DFT results

| Formula | Space group | System | Theory | Remark | Result | measured |
|---|---|---|---|---|---|---|
| ordered BeSnP1.5Sb0.5 | No. 5 | same cell size and shape as Be2Sn2P3As | DFT-HSE06 | - | calculated lowest direct bandgap 0.972 eV | - |
| ZrTi3Cu4 | P4mm | - | DFT-r2SCAN | - | room-temperature resistivity 24.0 uOhm cm | - |
| ordered PbSe0.5Te0.5 | No. 129 | biaxial ε_∥ = +1.6%, (001) plane | DFT-HSE06 | - | a-axis length 4.568 Å; c-axis lattice parameter 12.67 Å; density 7.801 g/cm^3; mean nearest-neighbour (NN) spacing 3.102 Å; d_min(Te–first shell) 3.232 Å; longest Te bond length in the first coordination shell 3.302 Å | - |
| barium tin telluride (BaSnTe2) | No. 166 | same cell size and shape as SrSnTe2 | DFT-HSE06 | - | calculated E_gap 1.71 eV | - |
| scheelite CaWO4 | - | - | AM05 | - | V/N 13.0 A^3/atom | volume = 13.02 Å³/atom (298 K, diffraction) |
| HfTiNbN3 | I4mm | - | DFT-HSE06 | - | V/N 10.6 A^3/atom | - |
| CsMgInBr2Cl4 | No. 5 | - | DFT-PBEsol | - | formation enthalpy -1.59 eV per atom | - |
| Pb2ClF5 | No. 107 | - | DFT-HSE06 | - | V/N 24.7 A^3/atom | - |
| ordered HfSe0.5S1.5 | No. 164 | - | rVV10 | - | Γ-point frequency of the computational cell's topmost phonon branch 318.7 cm^-1; excess enthalpy over a mechanical mixture of P-3m1 HfS2 and P-3m1 HfSe2 2.733 meV per atom | - |
| K2TeSOF4 | No. 8 | same cell size and shape as Rb2TeSOF4 | r²SCAN+D4 | - | calculated E_gap 2.48 eV | - |
| Ti3HfCN3 | No. 107 | - | DFT-PBEsol | - | near-Fermi-level density of states (DOS, window half-width ≈ 0.2 eV) 0.353 states/eV per atom; G_VRH 196.7 GPa; E_Hill 478.9 GPa; C11 619.6 GPa; C12 122.4 GPa; C13 120.6 GPa | - |
| lead tin selenide (PbSnSe2) | No. 160 | - | optB88-vdW | - | lowest optical-branch frequency at the BZ center (negative for an imaginary mode) 45.68 cm^-1 | - |
| Ga6AsSb5 | No. 156 | - | PET-OMAD-S (machine-learned potential) | - | formation enthalpy -0.14 eV per atom | - |
| HfSc3Ta4Ga4 intermetallic | No. 107 | -4.5% [100] uniaxial strain, lateral dimensions fixed | DFT-HSE06 | - | near-Fermi-level density of states (DOS, window half-width ≈ 0.4 eV) 0.502 states/eV per atom; E(ε) − E(0) 39.25 meV per atom; uniaxial stress (+ tensile, − compressive) -15.02 GPa | - |
| potassium silver copper phosphide (KAg2Cu3P2) | No. 166 | - | PET-OMAD-S (machine-learned potential) | without LO-TO splitting | highest-frequency Γ mode without LO–TO splitting 393 cm^-1 | - |
| Sc2TiN3 | I4/mmm | - | DFT-PBEsol | - | V/N 10.4 A^3/atom | - |